## YMnC2 (Cmcm), spins parallel
DFT-r2SCAN results
cell volume per atom: 12.1 A^3/atom

## Cu2HgSnS4 (I-42m), -1% biaxial strain in the (001) plane
DFT-PBEsol results
cell volume per atom: 20.7 A^3/atom

## Mg2Zr2Mn (I4/mmm), -1% uniaxial strain along [110]
CHGNet 0.3.0 (machine-learned potential) results
cell volume per atom: 20.4 A^3/atom

## Co8ZnInAl6 (Fmmm)
MACE-MPA-0 (machine-learned potential) results
cell volume per atom: 12.1 A^3/atom

## AgAu3O4 (P-1), P-1 order with 43% unlike pairs
DFT-r2SCAN results
cell volume per atom: 15.5 A^3/atom

## AgC4N3 (Ima2), at 6 GPa
r2SCAN+D3(BJ) results
cell volume per atom: 12.4 A^3/atom

## Hf2TaC2N (Imm2)
r2SCAN+SOC results
cell volume per atom: 11.7 A^3/atom

## ordered In0.5Ga0.5S0.25Se0.75 (Pm), -2.4% biaxial strain in the (001) plane
HSE06+D3 results
cell volume per atom: 25.8 A^3/atom

## Fe4PtPdNi2 (Cmmm), at 5 GPa
DFT (LDA) results
cell volume per atom: 11.4 A^3/atom

## ScB3N4 (Amm2), Imm2 order
DFT-PBEsol results
cell volume per atom: 8.0 A^3/atom

## Al5N3PSb (R3m)
PET-OMAD-S (machine-learned potential) results
cell volume per atom: 14.7 A^3/atom

## Ag9Au (Pmmm)
DFT-PBEsol results
cell volume per atom: 16.7 A^3/atom

## HfGeW2Si2 (Amm2)
DFT-HSE06 results
cell volume per atom: 15.4 A^3/atom

## Ag6Si2O7 (P2/c)
DFT-r2SCAN results
cell volume per atom: 13.4 A^3/atom
experiment: volume = 13.57 Å³/atom (diffraction)

## K4Mg2SnSi (Amm2)
PBEsol+D3(BJ) results
cell volume per atom: 33.5 A^3/atom

## CrVZrN3 (P3m1), -0.75% biaxial strain in the (0001) plane
DFT-PBEsol results
cell volume per atom: 9.5 A^3/atom

## Cu3BiTe4 (I-42m)
DFT-PBEsol results
cell volume per atom: 27.9 A^3/atom

## Mg3HfTi2Ag6 (Cmmm)
DFT-r2SCAN results
cell volume per atom: 18.0 A^3/atom

## La3LuSc2O9 (P3m1), -2% biaxial strain in the (0001) plane
DFT-r2SCAN results
cell volume per atom: 13.8 A^3/atom

## Mg3Hg4Se2Te5 (R3m)
PET-OMat-S (machine-learned potential) results
cell volume per atom: 33.7 A^3/atom

## γ′-Ni3Al (Pm-3m)
DFT (LDA) results
cell volume per atom: 10.6 A^3/atom

## Ag12CuAu (Cmmm), -1% uniaxial strain along [100]
EAM (force field) results
cell volume per atom: 16.7 A^3/atom

## SbF3 (Fm-3m)
DFT-r2SCAN results
cell volume per atom: 11.0 A^3/atom
experiment: SbF3 (Ama2): volume = 16.76 Å³/atom (diffraction)

## Al2NbVO8 (Pmma)
DFT-HSE06 results
cell volume per atom: 11.5 A^3/atom

## In4Al3Sb2As5 (R3m), -2.4% biaxial strain in the (10-10) plane
DFT-r2SCAN results
cell volume per atom: 27.0 A^3/atom

## MnCl2 (Cmc2_1)
rVV10 results
cell volume per atom: 22.6 A^3/atom

## TaV3B4 (Pm)
DFT-r2SCAN results
cell volume per atom: 9.6 A^3/atom

## Mo5CuAl4 (P4/mmm)
DFT-PBEsol results
cell volume per atom: 14.7 A^3/atom

## TaPt5 (P4/mmm)
DFT-PBEsol results
cell volume per atom: 15.4 A^3/atom

## Sc4N2Te3 (Pnma), +1.5% uniaxial strain along [100]
DFT-HSE06 results
cell volume per atom: 22.7 A^3/atom

## Zr3Ru3Si2Ge (P-62c)
PET-OMAD-S (machine-learned potential) results
cell volume per atom: 15.7 A^3/atom

## α-Ti3C2Si, at 6 GPa
DFT-r2SCAN results
cell volume per atom: 11.7 A^3/atom
experiment: Ti3C2Si (P63/mmc) at ambient pressure: volume = 11.96 Å³/atom (diffraction)